Simulation summary

CrB2O6 (#4) was studied in r2SCAN+rVV10, where its bulk elastic modulus equals 46 GPa.

A (010) slab of Nb3InO8 (#63) (against: water) was studied in band alignment (HSE06, as a correction to r2SCAN) (remark: the crystal distorts in a learned potential), where its height of the HSE06 conduction band edge above the water reduction level at pH 7 equals 0.34 eV, its depth of the valence band edge below the water oxidation level at pH 7 with the HSE06 hybrid functional equals 0.84 eV and its limiting margin by which the HSE06 band edges straddle the water redox potentials at pH 7 equals 0.34 eV.

Within r2SCAN, against HSE06's band edges, a substitutional As impurity at the Se site in AgYSe2 (#62) is found to have a defect donor level below the conduction band edge of 2.54 eV, an acceptor level above the VBM of 0.75 eV, a depth ΔE of the deepest defect level from the closer of E_c and E_v of 0.75 eV, a defect-related photoluminescence (PL) peak energy of 1.66 eV and a classical capture barrier of 2.08 eV.

Cr2Ti3Si3 (#193) was studied in DFT-r2SCAN, where its total magnetic moment per atom equals 0.00 μ_B/atom.

Within DFT-HSE06, Pr2SeS2 (#122) (remark: 4f levels left out) is found to have a theoretical band-gap energy of 2.55 eV.

Within r2SCAN+rVV10, a (21-31) slab of RuSc6LiI12 (#148) is found to have a surface energy of 0.26 J/m².

Within r2SCAN+rVV10, the (01-15) surface of CsLa2YTe4 (R-3m) is found to have a vacuum work function of 2.67 eV.

Within DFT-r2SCAN, Ac2S3 (actinium sulfide) (#62) is found to have a volume per atom of 27.9 Å3/atom.

Within DFT-PBEsol, a (10-1) slab of Zr2ON2 (#15) is found to have a surface energy of 1.53 J/m².

A (110) slab of Ir8Sc7Cu15O30 (#12) was studied in DFT-r2SCAN, where its surface energy equals 1.45 J/m².

The (221) surface of ZrZn2Al (P4/mmm) was studied in DFT-r2SCAN, where its surface energy equals 1.85 J/m².

Within DFT-r2SCAN, W4As3S8 (#147) is found to have a volume per atom of 21.7 Å3/atom.

A (110) slab of CdYLaSe4 (#74) was studied in r2SCAN+rVV10 (remark: may be polar), where its surface energy equals 0.66 J/m².

TcSr2LiO6 (#87) was studied in DFT-r2SCAN, where its crystal density equals 5.19 g/cm³, its energy relative to competing phases equals -52 meV/atom and its cohesive energy equals 5.24 eV/atom.

Within r2SCAN, against HSE06's band edges, H in an interstitial position in Be3ZnTe4 (#115) is found to have a defect donor level below the conduction band edge of 1.85 eV, a depth ΔE of the deepest defect level from the closer of E_c and E_v of 0.80 eV, an acceptor level above the VBM of 0.80 eV and an E_f(H_i⁺, E_F = E_VBM) of 1.44 eV.

Mo2ZnO7 (#4) was studied in r2SCAN, of the electrons alone, at long wavelengths, where its optical refractive index equals 1.768 and its n_max − n_min equals 0.104.

Within DFT-r2SCAN, Al2MgN2 (#166) is found to have a volume per atom of 11.3 Å3/atom.

MgLaSiPS6 (#146) was studied in DFT-r2SCAN, where its volume per atom equals 24.6 Å3/atom.

Within the study of a defect (r2SCAN, against HSE06's band edges, with one trapped carrier's self-interaction removed), a substitutional Zn impurity at the Ga site in GaCsSe2 (#15) is found to have a defect formation energy E_f (E_F at midgap, most favorable chemical potentials) of -0.13 eV.

Within r2SCAN+rVV10, In2CuAsSe2 (#119) is found to have a ΔE_f of -0.47 eV/atom.

A (010) slab of HfMgAc2S6 (#14) (slab: large) was studied in the study of adsorption in HSE06 (starting from r2SCAN+rVV10's structures), where its CO adsorption energy (HSE06) equals -0.46 eV.

Within DFT-r2SCAN, the (010) surface of Ir3Si (Cmcm) is found to have an E_ad (intact H2O, r2SCAN) of -0.39 eV.

Within DFT-r2SCAN, SmNiGe (Pnma) (no spin) is found to have a crystal density of 8.45 g/cm³ and a N(E_F) of 0.722 per eV per atom.

Tl2Te (thallium(I) telluride) (#164) was studied in DFT-HSE06, where its theoretical direct gap E_g^dir equals 1.17 eV and its theoretical band-gap energy (incl. SOC) equals 0.00 eV.

Mg3RbCs2F9 (#166) was studied in r2SCAN+rVV10, where its rigidity modulus equals 28 GPa and its elastic modulus (E) equals 72 GPa.

NaY2CuSe4 (Cmcm) was studied in DFT-r2SCAN, where its bulk elastic modulus equals 48 GPa.

Be2GeSiP4 (#82) was studied in G₀W₀@r2SCAN (with r2SCAN's spin-orbit coupling added), where its theoretical E_g^dir (G0W0+SOC) equals 2.12 eV and its theoretical difference between the direct and fundamental band gaps (G0W0+SOC) equals 0.34 eV.

WY3O7 (#63) was studied in r2SCAN+U (remark: the magnetic order is undecided), where its largest atomic magnetic moment equals 0.45 μ_B, its μ_0M_s equals 0.08 T and its min(E_non-FM) − E_FM equals 0.0 meV per magnetic atom.

Sc8PtMgTe8 (#148) was studied in DFT-r2SCAN, where its rigidity modulus equals 34 GPa and its elastic modulus (E) equals 84 GPa.

Within DFT-r2SCAN, In3Sc8Ca3S16 (#166) is found to have a crystal density of 3.28 g/cm³, an energy relative to competing phases of 43 meV/atom, a cohesive energy of 5.06 eV/atom and a N(E_F) of 0.21 per eV per atom.

Within an optimally tuned hybrid with spin-orbit coupling, layered perovskite strontium orthotitanate is found to have a theoretical band-gap energy of 4.04 eV. Experimentally, Sr2TiO4 (I4/mmm) has a band gap of 3.52 eV (powder, 295 K, diffuse reflectance).

Sc4RbS6 (#10) was studied in DFT-r2SCAN, where its ΔE_f equals -2.12 eV/atom.